DFT results

With HSE03, we obtain for a cadmium atom occupying a tantalum lattice site in B1 TaC (1 out of 27) a density of states within about 0.4 eV of the Fermi energy of 0.240 states/eV per atom.
Calculations on HfMo23Ge8 (I-4m2) with r2SCAN yield a density of states within about 0.4 eV of the Fermi energy of 0.472 states/eV per atom.
With r2SCAN, we obtain for Pt4Ni3Al2 (C2/m) an a-axis length of 8.059 Å, a cell parameter along the b axis of 3.853 Å and a cell length c of 7.906 Å.
With r2SCAN, we obtain for Zr3PdZn2 (P4/mmm) an a-axis length of 3.332 Å, a cell length c of 9.940 Å, a crystallographic density Dx of 7.685 g/cc, an average distance from each atom to its closest neighbor of 2.878 Å and a closest atom–atom distance of 2.873 Å.
Calculations on a (111) slab of NiCd3 (Pm-3m) (t_film = 7.1 Å) with r2SCAN yield an average distance from each atom to its closest neighbor of 2.800 Å, a film thickness t from the outermost nuclear positions of 5.100 Å and a closest atom–atom distance of 2.673 Å.
With PET-OMat-S (machine-learned potential), we obtain for a neutral carbon vacancy (site 4 of 4) in Hf5Ti2C7 (C2/m) (42-atom supercell, referenced to the pure elements) a formation energy of 0.45 eV.
Calculations on a (110) slab of InSn3Se4 (P4/mmm) (t_film = 8.9 Å) with LDA yield a calculated energy gap of 0.00 eV.
Calculations on a (010) slab of Pd6Cu5Ge (Cmmm) (t_film = 6.3 Å) with r2SCAN+D3(BJ)-ATM yield a work function of 4.80 eV.
Calculations on a mercury atom occupying a gallium lattice site (site 2 of 2) in Ga6N3P2As (C222) (8.33% Hg doping) with rVV10 yield a net spin magnetisation per cell of 0.926 μB and a maximum spin magnetic moment on a single atom of 0.111 μB.
With r2SCAN+D4, we obtain for a neutral N vacancy (site 2 of 6) in Ga3AlN3P (P3m1) (48-atom cell) a density of states within about 0.4 eV of the Fermi energy of 0.108 states/eV per atom.
With r2SCAN, we obtain for BaSi4O9 (P-6c2) a median photon energy of the optical transitions of 13.64 eV.
With r2SCAN+rVV10, we obtain for Rb5CoTeO2 (P4/mmm) a maximum spin magnetic moment on a single atom of 1.766 μB.
With TM, we obtain for Zr substituting for Hf in HfRhNiZn (I-4m2) (1 in 8) (remark: doubtful: it includes the strain energy of another functional's geometry) a substitution energy E_sub of 0.19 eV.
With rev-vdW-DF2, we obtain for a (11-20) slab of SrTiO3 (R-3) (t_film = 8.0 Å) an ionization energy of 5.93 eV. Experiment gives SrTiO3 (cubic perovskite, Pm-3m) an ionisation energy of 7.5 eV ((001) face, photoelectron spectroscopy).
With HSE06, we obtain for Ba2HgAs2 (Cmc2_1) an average volume per atom of 32.6 Å³ per atom.
With r2SCAN+D3(BJ)-ATM, we obtain for a (001) slab of YZr5In6 (Immm) (t_film = 6.7 Å) (remark: doubtful: it includes the strain energy of another functional's geometry) a surface formation energy of 1.60 J m-2.